First-principles data

With DFT-LDA, we obtain for Mo2Co (Fm-3m) (external pressure of 6 GPa) a density of states within about 0.2 eV of the Fermi level of 1.185 states/eV per atom.

In the lab, Cu (Fm-3m) shows a plasma energy of 9 eV (approximate, Drude plasma energy). Calculations on fcc Cu with optB88-vdW yield a density of states within about 0.2 eV of the Fermi level of 0.287 states/eV per atom, a mean Fermi velocity of 11.49 10⁵ m/s, a Drude plasma energy (mean over directions) of 9.231 eV and a resistivity times mean free path, ρλ (mean over directions) of 6.684 10⁻¹⁶ Ω m².

With SevenNet-l3i5 (machine-learned potential), we obtain for KLaZr2O6 (Pmm2) a shear modulus (Hill average) of 58.89 GPa, a Young's modulus (Hill average) of 153.8 GPa, a Poisson's ratio (Hill average) of 0.306, a longitudinal speed of sound in a polycrystal of 6.404 km/s, a transverse speed of sound in a polycrystal of 3.388 km/s and an elastic Debye temperature of 459.5 K.

Calculations on HfGe4SiN8 (R3m) ((10-10) plane strained biaxially by -1.6%) with GGA-PBEsol yield a volume of 10 Å³/atom.

Calculations on MgCdSn2O6 (Cm) (-2% uniaxial strain along [100]) with GGA-PBE (remark: doubtful) yield a hole mass (harmonic mean over directions) of 5.172 m_e.

Calculations on Al4PAs3 (Amm2) with PET-MAD-S 1.6 (machine-learned potential) yield a bulk modulus of 70 GPa.

Calculations on Mo2Ru (Fm-3m) (at the lattice parameters of Mo2Co) with DFT-LDA yield a density of states within about 0.2 eV of the Fermi level of 0.972 states/eV per atom and a mean Fermi velocity of 4.918 10⁵ m/s.

Calculations on TiPI (P3m1) with r²SCAN+rVV10 yield a volume of 25 Å³/atom.

With GGA-PBEsol, we obtain for ordered Zr0.5Hf0.5N (P4/mmm) a density of states within about 0.2 eV of the Fermi level of 0.299 states/eV per atom, a mean Fermi velocity of 10.45 10⁵ m/s, a shear modulus (Hill average) of 167.3 GPa, a Young's modulus (Hill average) of 418.5 GPa, an elastic constant C11 of 495.8 GPa and an elastic constant C12 of 236.7 GPa.

With LAK, we obtain for Tl2InI3 (Cmmm) an electron effective mass of 0.28 m_e.

Calculations on Ba2CrSi2O8 (P4bm) with MACE-MPA-0 (machine-learned potential) (remark: without LO-TO splitting) yield a highest zone-center phonon of 959 cm-1.

Calculations on ordered Sc0.25In0.25Al0.5N (I-4) with PET-OMAD-S (machine-learned potential) yield a bulk modulus of 164 GPa.

With r²SCAN, we obtain for HfWCSi (R3m) ((0001) plane strained biaxially by +1.6%) a calculated band gap of 0.0 eV.

With GGA-PBE, we obtain for ordered Ga0.4Al0.6Sb0.4As0.6 (R3m) a formation energy of -0.3 eV/atom.

In experiments on ZnS (P63mc), the band gap is 3.85 eV (4H). With DFT-LDA, we obtain for 4H-ZnS (P6_3mc) a calculated smallest direct gap of 2.004 eV.

Calculations on ordered Mg1.5Zn1.5WN4 (Pm) with SevenNet-l3i5 (machine-learned potential) (remark: without LO-TO splitting) yield a highest zone-center phonon of 835 cm-1.

With PW91, we obtain for PdNiSi2 (Pmn2_1) ((100) plane strained biaxially by +1%) a calculated band gap of 0.0 eV.

With MACE-MPA-0 (machine-learned potential), we obtain for PdPt3O3Te (Pm) (remark: doubtful: it relaxed to a cell whose proportions differ from the given one's by over 8%) a formation energy of -0.3 eV/atom.

With rSCAN, we obtain for rock-salt ZrC (Fm-3m) (+0.8% biaxial strain in the (110) plane) a density of states within about 0.2 eV of the Fermi level of 0.136 states/eV per atom.

With MACE-MPA-0 (machine-learned potential), we obtain for CuCd5O6 (P31m) a formation energy of -1.0 eV/atom.

With GGA-PBEsol, we obtain for a sheet of GeBi2Te4 (+2% uniaxial strain along a shortest lattice vector) an electron affinity of 4.4 eV.

With PBE+U, we obtain for NaNiW2O8 (P-3m1) a largest spin moment on one atom of 1.740 μB.

In the lab, Ge (Fd-3m) shows a volume of 22.63 Å³/atom (diffraction). Calculations on diamond-cubic Ge with LAK yield a volume of 24 Å³/atom.

With GGA-PBEsol, we obtain for a 2D slab of HfSn3S8 (biaxially strained in plane by +1%) a mean distance to the nearest neighbour of 2.564 Å, a height between the outermost atoms of 2.919 Å, a shortest distance from Hf to its first shell of neighbours of 2.560 Å and a longest distance from Hf to its first shell of neighbours of 2.560 Å.